Compound & Symmetry & System & Method & Remark & Result & experiment \\
\hline
zirconium(IV) sulfide & C2/m & Se incorporated on the S sublattice (Se_S) (site 2 of 3), 4.17% Se doping & SCAN0 & - & computed largest eigenvalue gap in the neighborhood of the Fermi level 2.741 eV; computed electronic gap between occupied and empty levels 2.741 eV & undoped ZrS2 (1T octahedral layered, P-3m1): band gap 1.68 eV \\
BaHgS4Sn & Ama2 & neutral Hg self-interstitial (Hg_i), simulation box of 28 atoms & DFT (r2SCAN) & doubtful: the cells may differ in a second way, such as a distortion that only some of them made, so their differences needn't come from the stated change & computed largest eigenvalue gap in the neighborhood of the Fermi level 1.963 eV; computed electronic gap between occupied and empty levels 1.963 eV & undoped BaHgS4Sn (Ama2): band gap 2.77 eV (powder) \\
monoclinic KBi$_2$NbO$_6$ & C2/c, no. 15 & rubidium dopant on a potassium site, substitution level 1/4 & hybrid DFT (HSE06) & - & computed largest eigenvalue gap in the neighborhood of the Fermi level 3.178 eV; computed electronic gap between occupied and empty levels 3.178 eV & - \\
Ga7AlSe5S3 & P3m1 & In substituting for Ga (site 4 of 7), 1 in 21 & DFT-LDA & - & computed largest eigenvalue gap in the neighborhood of the Fermi level 1.047 eV; computed electronic gap between occupied and empty levels 1.047 eV & - \\
AsKLi2 & Pmmn & - & N12-SX & - & computed largest eigenvalue gap in the neighborhood of the Fermi level 1.341 eV; computed electronic gap between occupied and empty levels 1.341 eV & - \\
YInAl6N8 & Pm & - & hybrid DFT (HSE06) & - & computed largest eigenvalue gap in the neighborhood of the Fermi level 3.168 eV; computed electronic gap between occupied and empty levels 3.168 eV & - \\
CdMgSe3Zn & Cm & Hg incorporated on the Zn sublattice (Hg_Zn), 1 of 6 replaced & PBEsol+D3(BJ) & - & computed largest eigenvalue gap in the neighborhood of the Fermi level 1.110 eV; computed electronic gap between occupied and empty levels 1.110 eV & - \\
GaMg2O8Sc3 & Cm & - & HISS & - & computed largest eigenvalue gap in the neighborhood of the Fermi level 6.091 eV; computed electronic gap between occupied and empty levels 6.091 eV & - \\
AsBeGeP & Cc & - & DD-RSH-CAM & - & computed largest eigenvalue gap in the neighborhood of the Fermi level 1.432 eV; computed electronic gap between occupied and empty levels 1.432 eV & - \\
chalcopyrite cadmium germanium phosphide & - & F incorporated on the P sublattice (F_P), 1 of 16 replaced & vdW-DF & - & computed largest eigenvalue gap in the neighborhood of the Fermi level 0.559 eV; computed electronic gap between occupied and empty levels 0.559 eV & undoped CdGeP2 (I-42d): band gap 1.72 eV \\
CdCl4CuH8O4 & P-1 & neutral Cd self-interstitial (Cd_i), simulation box of 36 atoms & vdW-DF-cx & - & computed largest eigenvalue gap in the neighborhood of the Fermi level 1.796 eV; computed electronic gap between occupied and empty levels 1.796 eV & - \\
selenium(IV) oxide & Pmc21 & - & GW (G0W0@r2SCAN) & - & computed largest eigenvalue gap in the neighborhood of the Fermi level 5.781 eV; computed electronic gap between occupied and empty levels 5.781 eV & - \\
ilmenite-type LN & - & - & GW (G0W0@HSE06) & - & computed largest eigenvalue gap in the neighborhood of the Fermi level 6.341 eV; computed electronic gap between occupied and empty levels 6.341 eV & LiNbO3 (R3c): optical gap 3.8 eV (optical absorption) \\
As3Ga2In & Pmm2 & neutral antisite As on the In sublattice (As_In), simulation box of 24 atoms & hybrid DFT (HSE06) & - & computed largest eigenvalue gap in the neighborhood of the Fermi level 0.243 eV; computed electronic gap between occupied and empty levels 0.243 eV; total spin magnetic moment of the cell 0.000 μ_B; maximum local spin moment 0.000 μ_B & - \\
ordered In0.4Al0.6P0.4As0.6 & Cm & neutral Al monovacancy (V_Al) (next to 2 As and 2 P), simulation box of 30 atoms & hybrid DFT (HSE06) & - & computed largest eigenvalue gap in the neighborhood of the Fermi level 1.669 eV; computed electronic gap between occupied and empty levels 0.000 eV & - \\
HgZn3Se3Te & P3m1 & neutral Se vacancy (site 3 of 3), 32-atom cell & hybrid DFT (HSE06) & - & computed largest eigenvalue gap in the neighborhood of the Fermi level 0.462 eV; computed electronic gap between occupied and empty levels 0.462 eV & - \\